We ran DFT (PBEsol) on K2CoF2Br2 (C2/m) (+1% biaxial strain in the (001) plane) (remark: doubtful: the cell isn't fully relaxed; without LO-TO splitting) and found that its highest optical phonon frequency at Γ is 455 cm^-1.
When magnesium telluride (MgTe) (R-3m, rhombohedral) (biaxial ε_∥ = -0.5%, (0001) plane) is calculated with MACE-MPA-0+D3(BJ) (machine-learned potential) (remark: without LO-TO splitting), the highest optical phonon frequency at Γ is 261 cm^-1.
When CaMg2P2O8 (P-3, trigonal) is calculated with r2SCAN meta-GGA (remark: without LO-TO splitting), the highest optical phonon frequency at Γ is 1190 cm^-1.
We ran PET-MAD-S 1.6 (machine-learned potential) on RbYSeTe (R3m, rhombohedral) (remark: without LO-TO splitting) and found that its highest optical phonon frequency at Γ is 197 cm^-1.
When ScPdCuGe2 (I-4m2, tetragonal) is calculated with HISS (remark: without LO-TO splitting), the highest optical phonon frequency at Γ is 313 cm^-1.
We ran r2SCAN meta-GGA on NiAs-type IrSn (P63/mmc) (at 6 GPa) (remark: without LO-TO splitting) and found that its highest optical phonon frequency at Γ is 187 cm^-1.
We ran DFT (PBEsol) on cesium hexafluorobromate(V) (CsBrF6) (R-3m, rhombohedral) (remark: without LO-TO splitting) and found that its highest optical phonon frequency at Γ is 554 cm^-1. Measurements on CsBrF6 (R-3) find a highest zone-centre phonon of 562 cm⁻¹ (powder, Raman).
We ran r2SCAN meta-GGA on cadmium nitride (Cd3N2) (P-3m1, trigonal) (in the Ca3N2 lattice) (remark: without LO-TO splitting) and found that its highest optical phonon frequency at Γ is 257 cm^-1.